Task: estimate the PBE+D4 result for Ag3InSe2 (No. 47) (remark: doubtful: the k-mesh, or the interpolation on it, may be too coarse).
Answer: DOS within ~0.2 eV of EF 0.397 states/eV per atom

Task: estimate the PW91 result for FeBr2 (P-3m1) (on the lattice of FeCl2).
Answer: DOS within ~0.2 eV of EF 0.684 states/eV per atom, average Fermi velocity 1.651 10⁵ m/s, DOS spin polarization near EF -99.99 % and largest local spin magnetic moment μ_spin 3.492 μ_B
In the lab, unstrained FeBr2 (CdI2-type, P-3m1) shows an ordered moment of 4.4 μB (for Fe).

Task: estimate the PBEsol result for ordered InP0.5As0.5 (No. 115).
Answer: G_VRH 28.84 GPa, aggregate Young's modulus Y (VRH) 74.48 GPa, elastic tensor component C11 104.5 GPa, elastic tensor component C12 28.29 GPa, elastic tensor component C13 46.55 GPa and elastic tensor component C33 83.49 GPa

Task: estimate the revPBE result for Ni2RuSi6 (No. 164) (remark: doubtful: it includes the strain energy of another functional's geometry).
Answer: E_f -0.31 eV/atom

Task: estimate the PBEsol result for ordered In0.25Ga0.5Al0.25As (No. 6) (+2.4% uniaxial strain along [010], other dimensions held) (remark: doubtful: the gap is so narrow that the bands may be inverted).
Answer: average electron effective mass 0.03 m0

Q: What does PBE+SOC give for diamond (carbon)?
A: The calculated band gap is 4.19 eV.
In experiments on C (Fd-3m), the band gap is 5.33 eV (diamond).

Q: What does PBEsol give for HfZn2GeO6 (No. 146)?
A: The D_calc is 7.572 g/cc, the ⟨dNN⟩ is 1.936 Å, the a-axis lattice constant is 5.138 Å, the c-axis lattice parameter is 13.75 Å and the mean bond length between the Ge site and its 6 nearest neighbours is 1.911 Å.

Task: estimate the optB88-vdW result for Cu7InO4 (No. 12) (+3.6% biaxial strain in the (001) plane, other dimensions held).
Answer: orientationally averaged effective hole mass (harmonic average) 1.501 m0, energy difference ΔE with respect to the unstrained lattice 17.60 meV atom⁻¹ and average in-plane stress (tensile positive) 5.011 GPa

Q: What does PBE+D3(BJ) give for Cu3PSb (No. 25)?
A: The average volume per atom is 16.4 Å³/atom.

Q: What does PET-OMat-S (machine-learned potential) give for Cd3Hg3SeTe5 (No. 156) (remark: without LO-TO splitting)?
A: The highest optical phonon frequency at Γ is 153 cm^-1.

Task: estimate the PBEsol result for β-silver aluminium oxide (-1.2% biaxial strain in the (010) plane).
Answer: average volume per atom 12.4 Å³/atom
In the lab, unstrained AgAlO2 (Pna21) shows a volume of 12.73 Å³/atom (diffraction).

Task: estimate the PBEsol result for CdHgSeTe (R3m) (on the lattice of MgHgSeTe).
Answer: ⟨dNN⟩ 2.691 Å and mean bond length between the Cd site and its 4 nearest neighbours 2.733 Å

Q: What does PBE give for Y5LaO9 (No. 8) (+0.8% biaxial strain in the (001) plane)?
A: The a-axis lattice constant is 14.24 Å, the lattice parameter b is 3.581 Å, the c-axis lattice parameter is 8.715 Å, the D_calc is 5.517 g/cc, the ⟨dNN⟩ is 2.278 Å and the shortest La–neighbor distance in the first coordination shell is 2.322 Å.

Q: What does CHGNet 0.3.0 (machine-learned potential) give for cubic barium metastannate (No. 221) (-1% uniaxial strain along [111])?
A: The average volume per atom is 14.6 Å³/atom.
In experiments on unstrained BaSnO3 (Pm-3m), the volume is 13.87 Å³/atom (diffraction).

Task: estimate the PBEsol result for double perovskite Ba2MgWO6 (Fm-3m) (+0.8% biaxial strain in the (001) plane).
Answer: D_calc 7.241 g/cc, ⟨dNN⟩ 2.134 Å, shortest W–neighbor distance in the first coordination shell 1.930 Å, longest W bond length in the first coordination shell 1.939 Å and perpendicular strain ε⊥ along the (001) normal -0.631 %

Task: estimate the MACE-MPA-0 (machine-learned potential) result for ordered Si0.5Ge0.5 (No. 53) (+3% shear strain between [100] and [010]).
Answer: energy difference ΔE with respect to the unstrained lattice 1.915 meV atom⁻¹ and τ 0.942 GPa